Crystal & Symmetry & System & Functional & Remark & Volume [Å³ per atom] & measured \\
\hline
orthorhombic B4NP2As & Pmm2, No. 25 & - & GFN1-xTB (tight binding) & - & 10.7 & - \\
NdIrInGa4 & P4/mmm & - & SevenNet-l3i5 (machine-learned potential) & - & 20.0 & - \\
cubic intermetallic Ru7Al & Fm-3m, No. 225 & - & PET-OMat-S (machine-learned potential) & - & 13.9 & - \\
orthorhombic intermetallic Fe7Ni & Cmmm, No. 65 & +3.6% biaxial strain in the (001) plane & PET-OMat-S (machine-learned potential) & - & 11.9 & - \\
rhombohedral intermetallic FeCo4Ga3 & R-3m, No. 166 & - & DFT-PBEsol & - & 11.3 & - \\
TaAu2 & Immm & - & EAM (force field) & doubtful: it relaxed to a cell whose proportions differ from the given one's by over 8% & 17.9 & - \\
rhombohedral nickel selenide Ni2Se3 & R-3m, No. 166 & - & r2SCAN+rVV10 & - & 17.4 & - \\
BaIrGeO6 & P312 & - & TM & - & 14.7 & - \\
HfZrTi2As2 & Cmcm & - & MACE-MPA-0 (machine-learned potential) & - & 17.3 & - \\
tetragonal intermetallic Fe2PtNi9 & P4/mmm, No. 123 & - & EAM (force field) & - & 11.2 & - \\
Na2ZrSeO6 & R-3 & - & DFT-r2SCAN & - & 11.0 & - \\
trigonal scandium zirconium tantalum oxide ScZrTaO6 & P-31c, No. 163 & - & SevenNet-0 (machine-learned potential) & - & 12.5 & - \\
hexagonal ditantalum nitride & P-31m, No. 162 & -1.5% biaxial strain in the (0001) plane & PET-OMat-S (machine-learned potential) & - & 13.3 & - \\
LiZrRhPb & F-43m & - & revTPSS & - & 17.1 & - \\
rhombohedral ScInGaAlSe6 & R3, No. 146 & - & DFT-r2SCAN & - & 24.4 & - \\
triclinic P4SO7 & P-1, No. 2 & - & HSE06+D3 & - & 16.0 & - \\
triclinic intermetallic CsHg & P-1, No. 2 & - & vdW-DF3-opt2 & - & 46.4 & - \\
monoclinic PbGe2SeTe2 & Cm, No. 8 & - & PET-OMat-S (machine-learned potential) & - & 29.7 & - \\
rhombohedral zinc hafnium oxide ZnHfO3 & R3c, No. 161 & - & DFT-PBEsol & - & 11.4 & - \\
tetragonal BeZnGe2As4 & I-42m, No. 121 & - & r2SCAN0 & - & 20.7 & - \\
rhombohedral calcium fluorosilicate (CaSiF6) & R-3, No. 148 & +1% uniaxial strain along [0001] & DFT-HSE06 & doubtful: the pseudopotential, basis or grid may have caused an error & 15.0 & - \\
cubic gallium (Ga) & Pa-3, No. 205 & - & r2SCAN+D3(BJ) & - & 17.9 & Ga (Cmcm): volume = 18.63 Å³/atom (220 K, diffraction) \\
Ru2Ge3 & R-3c & - & MACE-MPA-0 (machine-learned potential) & - & 16.9 & Ru2Ge3 (Pbcn): volume = 15.11 Å³/atom (diffraction) \\
monoclinic hafnium nickel silicide HfNi3Si4 & Pm, No. 6 & - & DFT-r2SCAN & - & 13.6 & - \\
Ag2Se3 & Immm & - & DFT-PBEsol & - & 21.8 & - \\
monoclinic barium palladium phosphide Ba3Pd2P4 & C2/m, No. 12 & - & HISS & - & 23.7 & - \\
rhombohedral cadmium molybdenum fluoride CdMoF6 & R-3, No. 148 & -0.8% biaxial strain in the (0001) plane & DFT-r2SCAN & - & 14.6 & - \\
cubic Sr6N2BiSb & Fm-3m, No. 225 & - & PET-OMAD-S+D3(BJ) (machine-learned potential) & - & 26.1 & - \\
orthorhombic C4H12CdI2N4O4 & Fdd2, No. 43 & - & rVV10 & - & 12.7 & - \\
AlSnSb & P-3m1 & - & MACE-MPA-0 (machine-learned potential) & - & 32.5 & - \\
monoclinic magnesium phosphide (Mg3P2) & C2/m, No. 12 & -2.4% biaxial strain in the (001) plane & DFT-r2SCAN & - & 19.2 & unstrained Mg3P2 (Pn-3m): volume = 20.75 Å³/atom (diffraction) \\
Zr2RuGe2 & P4/mbm & -0.5% uniaxial strain along [110] & DFT-HSE06 & - & 17.3 & - \\